Simulation summary

tetragonal Ni (space group I4/mmm, No. 139); EAM (force field); maximum zone-centre vibrational frequency of the computational cell: 335.0 cm-1
orthorhombic ZrTi2Si2Ge (space group Cmmm, No. 65), ε_[100] = -0.75%, uniaxial; rev-vdW-DF2; calculated energy gap: 0.00 eV
cubic KSrIn3P4 (space group P-43m, No. 215); PBEsol; density: 3.729 g/cm3; average nearest-neighbor distance: 2.752 angstrom; unit cell dimension a: 6.423 angstrom; avg. NN distance at the K site (4 neighbors): 2.728 angstrom
orthorhombic BaCaZr2O6 (space group Cmmm, No. 65); PBEsol; electron effective mass: 0.51 m_e
monoclinic GaAl3B2P6 (space group Cm, No. 8), biaxial ε_∥ = -4.5%, (100) plane; PBE; unit cell dimension a: 14.03 angstrom; lattice parameter b: 3.451 angstrom; unit-cell parameter c: 8.370 angstrom; density: 3.020 g/cm3; average nearest-neighbor distance: 2.118 angstrom; minimum first-shell coordination distance d_min of P: 1.955 angstrom
InSbSe2Te (space group R3m); PBE+D3(BJ); Hill shear modulus: 14.06 GPa; Hill-averaged Young's modulus: 37.52 GPa; elastic tensor component C11: 78.71 GPa; elastic tensor component C12: 35.00 GPa; elastic tensor component C13: 24.99 GPa
TiIrO4 (space group Cmmm); PBEsol; Debye temperature from elastic constants: 538.4 K
TiTaN2 (space group P4/mmm), +3% biaxial strain in the (001) plane; AM05; average DOS within approximately ±0.2 eV of the Fermi level: 0.461 states/eV per atom; strain-induced change in total energy: 39.66 meV atom⁻¹; mean in-plane normal stress in the tension-positive convention: 20.36 GPa
wurtzite LiF (space group P63mc); PET-OMat-S (machine-learned potential) (remark: without LO-TO splitting); highest-frequency Γ mode without LO–TO splitting: 524 cm-1 [observed: LiF (Fm-3m): highest zone-centre phonon 305.2 cm⁻¹]
rhombohedral PbSnPCl (space group R3m, No. 160); PET-OMat-S (machine-learned potential); enthalpy of formation: -0.47 eV/atom
cubic Ba2NbSnO6 (space group Fm-3m, No. 225), 6 GPa; r2SCAN; average DOS within approximately ±0.2 eV of the Fermi level: 0.798 states/eV per atom
WMoO6 (space group P4cc), -1% biaxial strain in the (001) plane; LDA (remark: doubtful: it includes the strain energy of another functional's geometry); strain-induced change in total energy: -0.926 meV atom⁻¹